Computed values

According to r²SCAN+SOC, the (101) surface of SrRh2Sn2 in I4/mmm (8.2 Å film) has a work function of 4.07 eV.
At the GAM level, hexagonal BaZnSn(11-20) in P63/mmc, no. 194 (4.6 Å thin film) (remark: doubtful: it includes the strain energy of another functional's geometry) shows a surface energy of 0.47 J/m².
At the r2SCAN level, a thin (11-20)-oriented layer of HgAsP (about 9 Å thick, orientation given in the ordered crystal's axes, with antimony in place of the outermost phosphorus) shows an ionization energy of 4.68 eV.
At the HSE06 level, monoclinic NaAsS2(001) in C2/c, no. 15 (5.5 Å thin film) shows a computed smallest direct gap of 2.055 eV. Experiment gives bulk NaAsS2 (P21/c) a band gap of 2.23 eV.
According to HSE03, Mn replacing Cu in cubic Cu3AsS4 in P-43m, no. 215 (substituted fraction x = 1/12) has a net spin moment of the cell of 4.954 μB and a largest spin moment on one atom of 4.334 μB.
At the r2SCAN level, Rh2O3(II)-type Fe2O3(100) in Pbcn, no. 60 (6.9 Å thin film) shows a density of states within about 0.2 eV of the Fermi level of 0.492 states/eV per atom, a spin polarisation near the Fermi level of -62.78 % and a largest spin moment on one atom of 3.994 μB.
According to DD-r²SCANH, Zr replacing Zn in pyrite-type ZnO2 (substituted fraction x = 1/16) has a net spin moment of the cell of 2 μB and a largest spin moment on one atom of 0.230 μB.
According to r2SCAN, Cl replacing C (next to 4 Nb and 1 Ta) in trigonal ordered Ta0.5Nb0.5C in P-3m1, no. 164 (substituted fraction x = 1/16) (remark: doubtful) has a substitution energy of 2.97 eV.
According to PBEsol, HfZr3VN5 in I4mm (remark: not the ground state; without LO-TO splitting) has a highest zone-center phonon of 663 cm⁻¹.
According to WC, monoclinic Ag2SO3(001) in P21/c, no. 14 (4.7 Å thin film) has an ionization energy of 5.76 eV.
According to TM, Ti3MoRh in Cmcm has a computed band gap of 0.00 eV.
At the PBEsol level, hexagonal LaTaSi3(11-20) in P63/mmc, no. 194 (6.2 Å thin film) shows a surface energy of 1.78 J/m².